Calculated properties

r2SCAN predicts that tetragonal RbNa₂PO₄ (space group #121) has a total magnetic moment per atom of 0.00 μB/atom.
r2SCAN gives Li4DyAl8 (space group I4/mmm) a formation energy of -0.20 eV per atom.
r2SCAN predicts that wurtzite-derived orthorhombic zinc tin nitride (120) (space group #33) has an Ead (intact NH₃, r2SCAN) of -1.39 eV.
r2SCAN predicts that monoclinic ordered Sc₂Te₀.₅S₂.₅ (space group #12) has a bulk modulus K of 58 GPa.
r2SCAN gives marcasite-type ruthenium diantimonide a formation energy of -0.29 eV per atom. Experiment gives it a formation enthalpy of -50.39 kJ/mol (powder, high-temperature direct synthesis calorimetry).
r2SCAN predicts that the (101) surface of BaAg2O4 (space group I41/a) has a surface energy σ of 0.98 J m⁻².
HSE06 predicts that orthorhombic InGa₂As₃ (space group #36) has a calculated minimum direct band gap of 1.07 eV and a calculated E_gap with SO coupling of 0.95 eV.
r2SCAN predicts that W5Re2Ge2 (space group I4/mmm) has a V/N of 15.3 Å³/atom.
r2SCAN gives cubic TiWMn₂ (space group #225) a total magnetic moment per atom of 0.00 μB/atom.
r2SCAN gives rhombohedral Cu₃VTe₃Se (space group #160) a formation energy of 0.12 eV per atom.
DD-RSH-CAM with spin-orbit coupling predicts that tetragonal Bi₃O₄I (space group #123) has a calculated VBM–CBM gap of 2.16 eV.
G0W0 with spin-orbit coupling gives RhSbSe (space group P213) a calculated VBM–CBM gap of 1.28 eV.
r²SCAN (on a learned potential's structures, which DFT didn't relax again where its forces were small, with any size correction from that potential's own relaxations) gives orthorhombic Sr₂AlCrO₅ (space group #46) (ion: Cu, by: interstitial, directions: 1) an Em (Cu_i, lowest-barrier path) of 0.96 eV.
r²SCAN0 gives CsAg7Bi8F32 (space group I4/mmm) a crystal density of 7.07 g/cc and a signed distance to the hull of all other phases (positive above) of 35 meV per atom.
HSE06 gives orthorhombic calcium metatantalate a calculated minimum direct band gap of 5.11 eV, a crystal density of 7.38 g/cc and a signed distance to the hull of all other phases (positive above) of -25 meV per atom.
r2SCAN gives orthorhombic HgMo₄S₈ (space group #36) a modulus of rigidity of 16 GPa and a tensile modulus of 39 GPa.
r2SCAN predicts that cubic Fe₇Co (100) (space group #229) has a surface energy σ of 2.54 J m⁻².
the RPA on formation and cohesion (on r²SCAN's orbitals) gives cubic TaCo (space group #221) an E_coh (RPA) of 6.22 eV per atom.
HSE06 gives monoclinic SmRhO₃ (space group #11) (remark: 4f levels left out) a calculated VBM–CBM gap of 2.56 eV.
r²SCAN+rVV10 gives orthorhombic Y₃GeTe₂ (space group #71) a formation energy of -1.51 eV per atom.
r2SCAN predicts that rhombohedral YSc₂Ru₅Si (space group #166) (remark: the magnetic order is undecided) has a total magnetic moment per atom of 0.00 μB/atom.
r²SCAN+rVV10 gives triclinic CsLiSnS₃ (space group #2) a weighted surface energy γ̄ (Wulff shape) of 0.27 J m⁻², a proportion of the equilibrium particle surface occupied by the dominant facet type of 17 %, a flatness of the Wulff construction of 1.5, an elongation ratio of the Wulff shape of 1.29, a sphericity of the Wulff shape of 0.88 and a formation energy of a 5 nm nanoparticle of -1.011 eV per atom.
r²SCAN+rVV10 predicts that alpha-strontium has a crystal density of 2.59 g/cc, a crystal binding energy relative to isolated atoms of 1.94 eV per atom and a DOS at the Fermi level of 0.689 per eV per atom. In the lab, it shows a density of 2600 kg/m³ (α, fcc, 293 K) and a cohesive energy of 163.6 kJ/mol (sublimation enthalpy).
r2SCAN gives Ho2PtGe6 (space group Cmce) a formation energy of -0.66 eV per atom.